r2SCAN+rVV10 run on V3Ti5C2N2 (space group Cm) finished: atomic volume = 12 Å³ per atom
r²SCAN run on AlNiPt2Co2 (space group P4mm) finished: atomic volume = 13 Å³ per atom
PET-MAD-S 1.6 (machine-learned potential) run on calcium nitride (space group C2/m) finished: atomic volume = 17 Å³ per atom
GGA-PBEsol run on Al2InNAs2 (space group P3m1) finished: atomic volume = 20 Å³ per atom
HSE run on ZnCd3S3Se (space group Cm) finished: atomic volume = 25 Å³ per atom
r²SCAN run on Au2BaSiSe4 (space group I222) finished: atomic volume = 28 Å³ per atom
rVV10 run on silicon monotelluride (space group Cmc21) finished: atomic volume = 29 Å³ per atom
r²SCAN run on Mo2ZrHf3Ge4 (space group Amm2) finished: atomic volume = 17 Å³ per atom
MACE-MPA-0 (machine-learned potential) run on Ga8RuCo5Fe2 (space group I4/mmm) finished: atomic volume = 12 Å³ per atom
r²SCAN run on NbTa7N8 (space group P-6m2) finished: atomic volume = 11 Å³ per atom
r²SCAN run on Ti3NSe (space group Cmcm) finished: atomic volume = 13 Å³ per atom
PET-OMat-S (machine-learned potential) run on CdBa2As2 (space group Ibam) finished: atomic volume = 34 Å³ per atom; vs experiment: CdBa2As2 (Cmc21): volume 32.18 Å³/atom (150 K, diffraction)
r²SCAN run on Sc6MnAs2 (space group P-62m) finished: atomic volume = 20 Å³ per atom
r2SCAN+D3(BJ)-ATM run on Ir2CaO6 (space group P-31m) finished: atomic volume = 13 Å³ per atom
MACE-MPA-0 (machine-learned potential) run on VRbN2 (space group I-42d) finished: atomic volume = 17 Å³ per atom
r²SCAN run on Cd2LiAg2Au4 (space group Cm) finished: atomic volume = 18 Å³ per atom